Formula, Symmetry, Case, Functional, Remark, Atomic volume [Å³/atom], experiment
spinel CdAl2S4, -, -, MACE-MPA-0+D3(BJ) (machine-learned potential), -, 19, CdAl2S4 (I-4): volume = 22.82 Å³/atom (diffraction)
cubic GeNiSi, F-43m, +2% biaxial strain in the (001) plane, RPBE, -, 15, -
gamma-TiH, P42/mmc, at 10 GPa, LDA, -, 9, -
orthorhombic SnSi11, C222, at 6 GPa, r²SCAN, -, 15, -
cubic Si3P4, I-43d, -, GGA-PBE, -, 19, -
Sc3Ta2, P3m1, -, PET-OMAD-S (machine-learned potential), -, 20, -
trigonal YScV2O6, P-3m1, -, MACE-MPA-0 (machine-learned potential), -, 12, -
rutile HfO2, -, -, PET-OMat-S (machine-learned potential), -, 13, HfO2 (P21/c): volume = 11.53 Å³/atom (diffraction)
zincochromite (ZnCr2O4), -, -, GGA-PBEsol, not the ground state, 10, "volume = 10.32 Å³/atom (298 K, diffraction)"
HfZr3O8, Pmmm, at 3 GPa, optB88-vdW, -, 11, -
orthorhombic PbSnO3, Pca21, -, GGA-PBEsol, -, 15, PbSnO3 (Fd-3m): volume = 15.39 Å³/atom (diffraction)
rock salt GaN, -, -, PET-OMAD-S (machine-learned potential), -, 9, GaN (P63mc): volume = 11.52 Å³/atom (diffraction)
tetragonal RuCo2Si3, P4/mmm, -, PET-OMat-S (machine-learned potential), -, 11, -
orthorhombic BiScO3, Pmm2, -, PBE+D3(BJ), -, 15, BiScO3 (C2): volume = 13.73 Å³/atom (diffraction)
zinc blende GeC, -, -1% biaxial strain in the (001) plane, GFN1-xTB (tight binding), -, 12, -
monoclinic InS, C2/m, -, LDA, -, 22, InS (Pnnm): volume = 23.29 Å³/atom (diffraction)